First-principles data

Calculations on Hg–As in Al8Ga28N36 with VASP (PBE+U) yield a defect level above the VBM of 1.457 eV, a DLTS peak position of 1340 K, a luminescence photon energy of 2.05 eV and a radiative electron capture coefficient of 0.280 10⁻¹³ cm³/s. With B3LYP-D3(BJ) saddle energies with OrbMol vibrations in transition-state theory and a hole-coating simulation, we obtain for GeMe2(SMe)(OMe), 200 °C a log10 of the dose required to coat the hole (Pa·s) of 8.38. Calculations on CeNbSi (cerium niobium silicide) (P4/nmm) with r2SCAN yield a mass per unit volume of 6.46 g/cm³, a decomposition energy ΔEd (compound minus competing phases) of 25 meV per atom, a cohesive energy Ec of 5.62 eV/atom and a N(EF) of 0.94 per eV per atom. With HSE06+D3, we obtain for BiBr₃ (bismuth bromide) (C2/m) an E_f of -0.76 eV/atom. Experimentally, BiBr3 (P21/c) has a formation enthalpy of -276.1 kJ/mol, or -0.7154 eV/atom (298 K). With r2SCAN, we obtain for Ti3Ge (P-62m) an E_f of -0.37 eV/atom. With r2SCAN, we obtain for BaCaPd intermetallic (P4/nmm) a mass per unit volume of 4.75 g/cm³, a decomposition energy ΔEd (compound minus competing phases) of 56 meV per atom, a cohesive energy Ec of 3.19 eV/atom and a N(EF) of 0.54 per eV per atom. Calculations on NV⁻ in diamond with back Ge at (+1.8, −0.2, 0)% strain with our DFT code (PBE, 216 sites) yield a zero-field splitting parameter D of 1958 MHz, an isotropic part of the ¹³C hyperfine tensor at C1 of 143 MHz and an anisotropic HFCC b of ¹³C at C1 of 26.3 MHz. Calculations on TlCaI₃ (thallium calcium iodide) (Cmcm) with HSE06 yield a calculated minimum direct band gap of 4.23 eV. Calculations on PbBr (lead bromide) (I4/mmm) with r2SCAN+rVV10 yield an E_f of -0.51 eV/atom. Calculations on calcite-type GaBO₃ with an optimally tuned hybrid (PBE-based, with a spin-orbit correction) yield a calculated energy difference ΔEg between the smallest direct and fundamental band gaps using the optimally tuned (OT) hybrid of 0.00 eV. With r2SCAN+U, scaled to measurement, we obtain for AgTaO(SeO₃)₂ (Cmcm) a Mn⁴⁺ ²E emission energy (r2SCAN+U) of 1.83 eV. Calculations on titanium on (110)-oriented GaP capped with 1 atomic layers of silicon with our DFT code (LDA) yield a Schottky barrier height for electrons of 1.43 eV, a log₁₀(midgap DOS) of 14.07 per eV and cm² and a separation work of 3.34 J/m^2. Calculations on the Pd epilayer grown at 0.02 monolayers/s on a +2%-strained Pd(100) substrate held at 350 K with PBE barriers and bonds in kinetic Monte Carlo yield a log₁₀(N_isl/cm⁻²) of 13.03 and a seed-layer fraction not covered at 1 monolayers of 12.9 %. Calculations on GaSb under +1.45% strain with HSE with spin-orbit coupling, exact exchange interpolated by composition yield an intervalley separation from Γ to the lowest X or L valley of 0.253 eV. With VASP (PBEsol with hybrid band edges), we obtain for Al-doped 4H-SiC (N_Al = 10^17.4 cm⁻³, T_growth = 1200 °C, anion share = 0.8) a log10 p (cm^-3) of 15.50, a log10 of the compensating charge density in cm⁻³ of 12.12 and a chemical-potential supersaturation of -0.584 eV. With PBE, we obtain for the (101) surface of PtBe (P4/mmm) a work function φ of 5.37 eV. Calculations on RbBa₄Au₅ intermetallic (Cmcm) with PBE yield a calculated band gap of 0.00 eV. Calculations on ThU₃Re₈ intermetallic (Cm) with r2SCAN (remark: the magnetic order is undecided) yield a net magnetization of 0.41 μ_B/atom. Calculations on Rb₂GeS₃ (C2/m) with r2SCAN+rVV10 yield a volume per atom of 32.4 Å^3/atom. Measurements on it find a volume of 30.40 Å³/atom (296 K, diffraction). Calculations on the NV defect in the −1 charge state in zinc-blende SiC with tin in the side position and germanium in the back position at a strain of (+2%, +2%, 0%) with our DFT code (PBE, 216 sites) yield a zero-field splitting parameter D of 891.3 MHz, a rhombic ZFS parameter of 16.4 MHz, an isotropic part of the ¹³C hyperfine tensor at C1 of 85.5 MHz and an anisotropic HFCC b of ¹³C at C1 of 20.3 MHz. Calculations on sudburyite (PdSb) (P6₃/mmc) with r2SCAN+rVV10 yield a net magnetization of 0.00 μ_B/atom. With VASP (LDA), we obtain for 60 nm As-doped Ge (1×10²⁰ cm⁻³) on Ga-doped Ge (1×10¹⁸ cm⁻³) after annealing at 800 °C for 0.06 s an active dopant conc. (surface) of 5.68 10¹⁹ cm⁻³. With PBEsol, we obtain for LuNi₃Ru₃P₄ (lutetium nickel ruthenium phosphide) (Pm) a net magnetization of 0.00 μ_B/atom. With r2SCAN, we obtain for LaNi4Al (Cmmm) a net magnetization of 0.00 μ_B/atom.